First-principles data

Ta2O5 in Pmmn by HSE06 -> computed band gap 3.85 eV [experiment: Ta2O5 (phase not stated): band gap = 3.9 eV]
AgAsP2S6 in P21 by r2SCAN -> crystal density 3.15 g/cm3, energy relative to the most stable decomposition products 15 meV atom⁻¹, energy of cohesion 3.26 eV/atom
TlMnCl4 in P-1 by r2SCAN -> site magnetic moment (max.) 3.62 Bohr magnetons, saturation magnetization 0.29 T
Fe3Si in Pm-3m by PBE -> volume per atom 11.4 Å³ per atom [experiment: Fe3Si (Fm-3m): volume = 11.24 Å³/atom (diffraction)]